First-principles data

SiS4O14 [No. 14] by an optimally tuned hybrid → theoretical energy band gap 10.27 eV
Cu2Pt3Nd [No. 191] by r2SCAN (remark: 4f levels left out) → theoretical energy band gap 0.00 eV
ReV8Bi7O32 [No. 1] by HSEsol → theoretical energy band gap 1.84 eV
Bi16CaBa7O48 [No. 162] by HSE06 → theoretical energy band gap 2.77 eV
HgLa3 [No. 194] by PBEsol → theoretical energy band gap 0.00 eV
Hf(CN2)2 [Pbcn] by DD-r2SCANH with spin-orbit coupling → theoretical energy band gap 4.84 eV
BaZnOS [Cmcm] by DD-RSH-CAM with spin-orbit coupling → theoretical energy band gap 4.17 eV [experiment: optical gap 3.9 eV (give or take 0.3, at an unstated temperature, by diffuse-reflectance spectroscopy)]
Sn7AuAg16Te8S16 [No. 8] by r2SCAN+rVV10 → theoretical energy band gap 0.00 eV
Sr2GaTaO6 [I4/m] by HSE06 → theoretical energy band gap 5.69 eV
inverse spinel magnesium orthostannate [No. 74] by DD-RSH-CAM with spin-orbit coupling → theoretical energy band gap 6.21 eV
NaGeSbO5 [C2/c] by DD-r2SCANH with spin-orbit coupling → theoretical energy band gap 5.84 eV
CuAu-ordered GaInSb2 [No. 115] by HSE06 → theoretical energy band gap 0.40 eV [experiment: Ga0.5In0.5Sb (alloy, F-43m): band gap 0.34 eV]